DFT results

According to DFT (r2SCAN), CuSi2P2 in I41/amd has a net magnetic moment of 0.00 μB/atom.
At the r2SCAN+rVV10 level, Sr$_3$As$_{10}$P$_4$ in P2$_1$/c, #14 (remark: without LO-TO splitting) shows a highest zone-center phonon frequency of 369 cm-1.
According to DFT (r2SCAN), Rb$_2$SbCl$_2$F$_3$ in Cmc2$_1$, #36 has an electronic permittivity by r2SCAN of 2.55.
At the Boltzmann equation in r2SCAN+rVV10 level, Cd$_2$Sr$_5$Se$_7$ in C2/m, #12 (temperature: 300) shows a mean lattice thermal conductivity at 300 K by the Boltzmann equation in r2SCAN of 1.11 W/(m K).
According to hybrid DFT (HSE06), MgLiSCl in Pmn2$_1$, #31 has a computed band gap of 4.96 eV.
As measured, ThC (Fm-3m) has a band gap of 0 eV (a metal, no gap). According to DFT (r2SCAN), NaCl-type ThC has a computed band gap of 0.00 eV.
Experimentally, MoS2 (P63/mmc) has an electronic permittivity of 6.2 (single crystal, along c, oscillator fit to polarized infrared reflectance). At the DFT (r2SCAN) level, 2H-MoS$_2$ in P6$_3$/mmc, #194 shows an electronic permittivity of 11.69.
At the DFT (r2SCAN) level, ordered CoAs$_{0.75}$P$_{2.25}$ in R3, #146 shows a formation energy of -0.43 eV/atom.
According to DFT (r2SCAN), HfBiSbO$_6$ in P312, #149 has an electronic permittivity of 4.75, a lowest optical vibration of 86 cm⁻¹ and a highest vibration at Γ, with the longitudinal shift of 674 cm⁻¹.
At the DFT (r2SCAN) level, AuSe$_2$ in Pa-3, #205 shows a volume of 22.8 Å³/atom.
At the r2SCAN+rVV10 level, ordered Ba$_{0.5}$Ca$_{0.5}$Te in R-3m, #166 shows a change of the mean refractive index with pressure of 19.95 10⁻³ per GPa, a largest stress-optic coefficient of 15.5 per TPa, a largest acousto-optic figure of merit for longitudinal sound of 17.56 10⁻¹⁵ s³/kg and a largest Brillouin figure n⁷p²/ρv of 567.1 10⁻⁹ m² s/kg.
According to DFT (r2SCAN), CuLa$_3$GeO$_7$ in P6$_3$, #173 has a formation energy of -2.88 eV/atom.
At the DFT (r2SCAN) level, TiBeBaO$_4$ in P3, #143 shows a density of 4.40 g/cm³, an energy above competing phases of 118 meV/atom and a cohesive energy of 6.29 eV/atom.
At the DFT (r2SCAN) level, PbYb$_2$ in P6$_3$/mmc, #194 shows a net magnetic moment of 0.00 μB/atom.
At the r2SCAN+rVV10 level, RbInI2 in P4/mmm shows a net magnetic moment of 0.00 μB/atom.
According to DFT (PBEsol), the (100) surface of Cu$_2$Pd$_5$Pr in I4/mmm, #139 has a work function of 4.39 eV.
At the DFT (PBEsol) level, BiLu$_2$CaPo$_2$ in P-3m1, #164 shows a phonon-limited resistivity at 300 K along the best direction of 24.79 μΩ cm, a ratio of the highest to the lowest resistivity by direction of 2.32, a phonon-limited resistivity at 77 K by Ziman's formula of 6.65 μΩ cm, a rise of the phonon-limited resistivity with temperature at 300 K of 0.34 % per K, a Drude lifetime of the electrons at 300 K of 15.4 fs and a plasma energy in PBEsol of 3.22 eV.
At the phonons alone in r2SCAN, at 300 K level, PtPdLi$_2$H$_2$ in P4/mmm, #123 shows a mean free path of electrons at 300 K in r2SCAN of 31.1 nm.
At the r2SCAN+rVV10 level, In3AsSe3 in Cmc21 shows a formation energy of -0.58 eV/atom.
According to r2SCAN+rVV10, Ga$_2$Mg$_2$N in P-3m1, #164 has a share of sunlight that a flat surface absorbs of 34 %, a plasmonic quality −ε1/ε2 at 633 nm of 0.63, a reflectance at 633 nm of 65 %, a transmittance of daylight through a film 10 nm thick of 36 % and a contrast of the reflectance between polarisations at 633 nm of 39 points.
According to r2SCAN+rVV10, Bi$_3$Pd$_3$Cs$_2$ in P-6m2, #187 has a formation energy of -0.36 eV/atom.
According to DFT (PBE), Pd$_2$MgSb in Fm-3m, #225 has a net magnetic moment of 0.00 μB/atom.
Measurements on MgTe (P63mc) find a volume of 32.42 Å³/atom (diffraction). At the DFT (r2SCAN) level, zincblende MgTe shows a volume of 33.8 Å³/atom.
According to hybrid DFT (HSE06), KGeIF$_2$ in P2$_1$/m, #11 has a computed least direct gap of 4.06 eV.